At the r2SCAN level, Ti3Ga4 [Immm] (remark: doubtful: it includes the strain energy of another functional's geometry) shows a heat of formation of -0.44 eV per atom.
At the r²SCAN+D3(BJ)+SOC level, FeNiSe [#164] shows a DOS within ~0.2 eV of E_F of 0.567 states/eV per atom, a max. atomic spin moment m_s of 2.947 μB and a largest absolute orbital contribution to an atom's magnetic moment of 0.043 μB.
At the B3PW91 level, hexagonal Y2O3 [#164] shows a theoretical energy gap of 6.08 eV. When Y2O3 (Ia-3) is measured, the optical gap is 5.61 eV (polycrystal, Tauc analysis of the UV absorption edge).
At the PBEsol level, Mg3Al2O6 [#160] shows a volume per atom of 10.5 Å3/atom.
At the HSE06+D3(BJ) level, WMo2SnSe8 [#156] (in the unit cell of WMo2VSe8) shows a DOS within ~0.4 eV of E_F of 0.157 states/eV per atom.
At the HSE06 level, BaHOI [#186] shows a theoretical lowest direct bandgap of 4.929 eV and a directionally averaged hole effective mass (harmonic mean) of 1.148 m₀.
At the PBEsol level, Ru4PtNi [#6] (Amm2 site ordering) shows a DOS within ~0.4 eV of E_F of 1.145 states/eV per atom.
According to SevenNet-0 (machine-learned potential), Li3CdIr4Rh4Al4 [#215] has a Voigt–Reuss–Hill shear modulus of 57.73 GPa, a Young's modulus E in the Hill approximation of 157.4 GPa, a C11 of 243.7 GPa, a C12 of 166.0 GPa, a C44 of 75.27 GPa and a Voigt-Reuss-Hill Poisson ratio ν_VRH of 0.363.
At the M05-2X level, AgNiRhCl6 [P-31m] (on the lattice of KNiRhCl6) shows a max. atomic spin moment m_s of 1.735 μB.
At the WC level, TiAg5 [P4/mmm] shows a net magnetization of 0.19 μB per atom.
At the HSE06 level, Cd3Zn2Te4Se [#8] (at p = 3 GPa) shows a theoretical energy gap of 1.71 eV.
At the PBEsol level, Bi3RuAl2O9 [#164] shows a lowest optical phonon frequency at Γ (imaginary shown as negative) of -205.7 cm^-1.
According to r2SCAN, ordered Ge0.75Si0.25 [#11] ((001) biaxial strain, ε = +2%) has a lowest optical phonon frequency at Γ (imaginary shown as negative) of 68.84 cm^-1.
According to vdW-DF2, CoNi2 [#12] (remark: doubtful: it includes the strain energy of another functional's geometry) has a heat of formation of 0.09 eV per atom.
According to PBEsol, ordered Ta0.5Nb0.5As [#44] ((001) biaxial strain, ε = -2.4%) has an E(ε) − E(0) of 20.69 meV per atom and a mean in-plane stress (negative in compression) of -8.072 GPa.
According to WC, K2TiBr4I2 [#12] (remark: doubtful) has a directionally averaged hole effective mass (harmonic mean) of 1.567 m₀.